First-principles data

Within PBE, GaBAs2 in P-4m2 (at 4 GPa) is found to have an average volume per atom of 17.7 Å³ per atom.

LaYAl2O6 in R32 (-0.5% biaxial strain in the (0001) plane) was studied in LDA (remark: doubtful), where its hole conductivity effective mass (directional harmonic mean) equals 0.990 m_0.

ordered NiGe0.5Si0.5 in P21/m (at 4 gigapascals) was studied in r2SCAN, where its DOS at the Fermi level equals 0.242 states/eV per atom.

Within r2SCAN, Sc3CdB in Pm-3m (at 6 gigapascals) is found to have an average volume per atom of 19.5 Å³ per atom.

Sc2ZnSn in P4/mmm (on the lattice of Sc2ZnPb) was studied in PBE, where its N(E) within ~0.2 eV of EF equals 0.658 states/eV per atom and its mean Fermi speed equals 3.199 10⁵ m/s.

Zr2PbSiO8 in I-4 was studied in PBE (remark: doubtful), where its hole conductivity effective mass (directional harmonic mean) equals 2.764 m_0.

Within PET-OMat-S (machine-learned potential), SnGe in P63mc is found to have a transverse acoustic velocity vT in polycrystalline form of 2.253 km s⁻¹ and a Debye temperature from elastic wave velocities of 239.5 K.

MgO in Fm-3m was studied in r2SCAN (remark: without LO-TO splitting), where its ω_max(Γ) equals 399 1/cm. In the lab, it shows a highest zone-centre phonon of 396 cm⁻¹ (rocksalt, single crystal, 300 K, infrared spectroscopic ellipsometry).

MoAl2 in P4/mmm ((001) plane strained biaxially by +0.75%) was studied in r2SCAN, where its average volume per atom equals 19.2 Å³ per atom.

Pt2Si in Pnnm was studied in PBEsol, where its enthalpy of formation equals -0.49 eV atom⁻¹. In the lab, Pt2Si (I4/mmm) shows a formation enthalpy of -213 kJ/mol (298 K).

Within HSE06, a 2D sheet of SnZrTiS6 is found to have an ionization energy of 7.03 eV.

Within PET-MAD-S 1.6 (machine-learned potential), K5PS4Cl2 in Amm2 is found to have an average volume per atom of 30.5 Å³ per atom.

HfZrTi2Si4 in Pm ((001) plane strained biaxially by +3.6%, remaining dimensions unchanged) was studied in PW91, where its N(E) within ~0.2 eV of EF equals 0.309 states/eV per atom.

Ga2SeS in P63mc (-1% uniaxial strain along [1-100]) was studied in PBE+D3(BJ), where its average volume per atom equals 22.9 Å³ per atom.

Cd5Hg3Te8 in Pm (-1.5% biaxial strain in the (010) plane) was studied in PET-OMAD-S (machine-learned potential), where its strain energy Es equals 2.579 meV per atom and its mean in-plane stress σ∥ (positive = tensile) equals -0.791 GPa.

Within PBEsol, YCuTe2 in P3m1 (+1.2% biaxial strain in the (10-10) plane) is found to have a strain energy Es of 2.265 meV per atom and a mean in-plane stress σ∥ (positive = tensile) of 1.139 GPa.

A sheet of SrBi2Te4 was studied in PBEsol, where its computed band gap equals 1.17 eV.

Within SCAN, TaCd3 in Pm-3m ((001) plane strained biaxially by -0.5%) is found to have a computed band gap of 0.00 eV.

Within PET-OMAD-S (machine-learned potential), ordered Ga0.75Al0.25As in P3m1 is found to have a minimum optical phonon frequency ω_min at the Γ point (imaginary modes negative) of 44.87 1/cm.

tetragonal TlInTe2 in I4/mcm was studied in PBEsol, where its enthalpy of formation equals -0.32 eV atom⁻¹.

Within r2SCAN, CdZnIn4O8 in F-43m (+0.75% axial strain in the [001] direction) is found to have an average volume per atom of 13.4 Å³ per atom.

Within PBEsol, ordered W0.5Mo0.5O3 in Cmmm (at 15 gigapascals) is found to have an average volume per atom of 13.9 Å³ per atom.

Within MACE-MPA-0 (machine-learned potential), Fe2CoPd3Ni2 in Pmmm ((100) plane strained biaxially by +1.5%) is found to have an average volume per atom of 13.2 Å³ per atom.

HfSnTe4 in P-4m2 was studied in MACE-MPA-0 (machine-learned potential) (remark: doubtful), where its average volume per atom equals 31.2 Å³ per atom.

Ti5C2N3 in I4/mmm ((110) plane strained biaxially by +1%, remaining dimensions unchanged) was studied in PBEsol, where its mean nearest-neighbour (NN) spacing equals 2.119 angstrom, its shortest C–neighbor distance in the first coordination shell equals 2.119 angstrom and its d_max from C to its first coordination shell equals 2.148 angstrom.

Within r2SCAN+D3(BJ)-ATM, beta-InSe in P63/mmc ((0001) plane strained biaxially by -1.5%) is found to have a me* of 0.13 m_0. Experimentally, unstrained InSe (phase not stated) has an electron mass of 0.143 m_e.

Within LDA, ZrTe2 in P-3m1 (constrained to the IrTe2 lattice) is found to have a DOS at the Fermi level of 0.377 states/eV per atom and a mean Fermi speed of 3.626 10⁵ m/s.

Within GW (G0W0@PBEsol), SiC in P-6m2 (-1% axial strain in the [1-100] direction) is found to have a computed min. direct gap of 2.718 eV. Experimentally, unstrained SiC (cubic, F-43m) has a smallest direct gap of 6.0 eV (300 K).

Within PBEsol, LaBiTi2O6 in R32 (at 7.5 gigapascals) (remark: doubtful) is found to have a N(E) within ~0.2 eV of EF of 0.371 states/eV per atom.

A 2D sheet of TiSnS2Se2 (strained +1% along both in-plane axes) was studied in SevenNet-l3i5 (machine-learned potential), where its strain energy Es equals 1.643 meV per atom and its avg. in-plane σ2D (tension > 0) equals 0.658 N/m.

ordered Mg0.5Zn0.5O in P4/mmm (+3% axial strain in the [110] direction) was studied in PBE, where its strain energy Es equals 5.375 meV per atom and its σ (uniaxial, tension positive) equals 5.017 GPa.

Within MACE-MPA-0 (machine-learned potential), In2GaAlO6 in P-6m2 (+2.4% biaxial strain in the (0001) plane) is found to have a strain energy Es of 11.25 meV per atom and a mean in-plane stress σ∥ (positive = tensile) of 6.189 GPa.